Calculated properties

CdZnSSe (space group P3m1) (pressurized to 6 GPa) was studied in PBE0, where its theoretical direct band gap equals 2.533 eV. Experimentally, Cd0.5Zn0.5S0.5Se0.5 (wurtzite, P63mc) has a band gap of 2.43 eV (film, 300 K, optical transmission).
Within DFT (PBE), In3ScO6 (space group R32) (remark: doubtful: it includes the strain energy of another functional's geometry) is found to have a total-energy difference E − E(ordered R3) of -0.586 meV atom⁻¹.
NaAsNF (space group R3m) was studied in DFT (PBEsol), where its reciprocal of the direction-averaged inverse hole effective mass equals 1.255 m₀.
Within PET-OMAD-S (machine-learned potential), Sr2Ca2As2O (space group Cmm2) is found to have an average volume per atom of 24.4 Å^3/atom.
Within DFT-LDA, C11b WSi2 (uniaxially strained by -2.4% along [001]) is found to have a D(E) averaged from about 0.2 eV below to about 0.2 eV above E_F of 0.083 states/eV per atom.
Within DFT-LDA, Ag6InSn (space group P4/mmm) is found to have a D(E) averaged from about 0.2 eV below to about 0.2 eV above E_F of 0.299 states/eV per atom.
Within optB86b-vdW, hexagonal close-packed Pd is found to have a D(E) averaged from about 0.2 eV below to about 0.2 eV above E_F of 2.377 states/eV per atom.
Within PW91, Ge2Si3C3Sn2 (space group P3m1) is found to have a theoretical bandgap of 0.00 eV.